Crystal; Symmetry; System; measured; Theory; Result
Te-I; -; Sb(Te), Sb doping level: 5.56%; -; r²SCAN+D3(BJ); "lattice constant a 4.466 angstrom; c 5.868 angstrom; average distance from the dopant site to its 2 nearest neighbors 2.880 angstrom; per-atom volume change ΔV/V0 -1.219 %"
NiPS3; C2/m; -; a = 5.81 Å (on the paper's own axes); rVV10; "lattice constant a 5.873 angstrom; b-axis lattice constant 10.17 angstrom; c 6.623 angstrom"
TaMo; -; (100)-oriented film, film thickness ~10 Å; -; GGA-PBE; "lattice constant a 4.482 angstrom; b-axis lattice constant 4.661 angstrom; mean distance to the closest neighbouring atom 2.696 angstrom; distance between the outermost atomic planes 7.929 angstrom"
Na3Cu5O4; Cm; -; -; GGA-PBEsol; "lattice constant a 5.733 angstrom; b-axis lattice constant 6.047 angstrom; c 9.541 angstrom"